{"compound": "SnHfS2Se2", "space_group": "P2/m, no. 10", "system": "sheet, 1L", "method": "DFT-LDA", "remark": "doubtful: it includes the strain energy of another functional's geometry", "ΔEf [eV/atom]": -0.9}
{"compound": "La2MnGa6", "system": "(111) film, about 10 Å thick (on the ordered crystal's own axes), with Al for the outermost Ga", "method": "DFT (PBEsol)", "average nearest-neighbour interatomic distance [Å]": 2.616, "geometric thickness (center to center of the outermost atoms) [Å]": 7.933, "first-neighbor distance from a substitutional site to the film's host atoms [Å]": 2.504}
{"compound": "Sn3Ge2", "space_group": "P4/mbm, no. 127", "method": "DFT (PBE)", "cell parameter a [Å]": 8.078, "length of lattice vector c [Å]": 3.751, "density ρ [g/cm^3]": 6.802, "average nearest-neighbour interatomic distance [Å]": 3.037, "minimum nearest-neighbour distance [Å]": 3.017}
{"compound": "α-PbO2-type SnO2", "system": "O-site F, doped with 3.12% fluorine", "method": "DFT (PBEsol)", "calculated largest energy gap near the Fermi level [eV]": 1.013, "calculated energy gap between occupied and unoccupied states [eV]": 0.000, "experiment": "SnO2 (Pbcn): band gap = 3.74 eV (film, optical transmission)"}
{"compound": "TiSe(10-10) slab", "space_group": "P6_3/mmc, no. 194", "system": "11.6 Å thick film", "method": "rev-vdW-DF2", "average DOS within approximately ±0.2 eV of the Fermi level [states/eV per atom]": 0.942}
{"compound": "SnHf2SiO8", "space_group": "I-4m2, no. 119", "method": "DFT (PBE)", "density ρ [g/cm^3]": 7.125, "average nearest-neighbour interatomic distance [Å]": 1.853, "cell parameter a [Å]": 6.771, "length of lattice vector c [Å]": 6.422, "mean separation ⟨d⟩ between silicon and its 4 closest neighbors [Å]": 1.658, "mean separation ⟨d⟩ between tin and its 4 closest neighbors [Å]": 1.931}
{"compound": "MoWN2", "space_group": "P6_3/mmc, no. 194", "system": "neutral vacancy on the N sublattice, relative to the pure elements, supercell of 32 atoms", "method": "SevenNet-0 (machine-learned potential)", "formation energy E_f [eV]": 1.2}
{"compound": "dreyerite (VBiO4)", "system": "(110) surface plane, 5.2 Å thick film", "method": "HSEsol", "IP [eV]": 8.8}
{"compound": "NbOI2", "space_group": "C2, no. 5", "system": "sheet, number of layers: 3", "method": "r²SCAN+D3(BJ)", "IP [eV]": 5.5}
{"compound": "GeSi2N4", "space_group": "P2_1/m, no. 11", "system": "neutral vacancy on the Ge sublattice, relative to the pure elements, supercell of 28 atoms", "method": "DFT (PBEsol)", "formation energy E_f [eV]": 9.5}
{"compound": "Sn2S3Se", "space_group": "Ima2, no. 46", "system": "Se-site As, 1 out of 4", "method": "DFT-LDA", "remark": "doubtful", "total spin magnetic moment of the cell [μ_B]": 0.296, "maximum site-projected spin moment [μ_B]": 0.122}
{"compound": "body-centered cubic Au(110) slab", "system": "7.0 Å thick film", "method": "DFT (PBEsol)", "calculated Eg [eV]": 0.0, "experiment": "bulk Au (Fm-3m): band gap = 0 eV (a metal, no gap)"}
{"compound": "TiHf2Se3Te3", "space_group": "Cm, no. 8", "system": "sheet, number of layers: 2", "method": "PBE+D3(BJ)", "average nearest-neighbour interatomic distance [Å]": 2.679, "geometric thickness (center to center of the outermost atoms) [Å]": 9.923, "mean interlayer spacing ⟨d⟩ [Å]": 6.351}
{"compound": "CoFe", "space_group": "P21/m", "system": "(010) surface, 5.9 Å film", "method": "AM05", "vacuum work function [eV]": 4.7}
{"compound": "wurtzite SiGe", "space_group": "P63mc", "method": "rev-vdW-DF2", "remark": "doubtful: it includes the strain energy of another functional's geometry", "ΔEf [eV/atom]": 0.0}
{"compound": "Ga5InP5As", "space_group": "P1", "method": "DFT (PBEsol)", "cell parameter a [Å]": 3.903, "b-axis length [Å]": 6.890, "length of lattice vector c [Å]": 10.35, "density ρ [g/cm^3]": 4.464, "average nearest-neighbour interatomic distance [Å]": 2.323, "mean separation ⟨d⟩ between indium and its 4 closest neighbors [Å]": 2.532}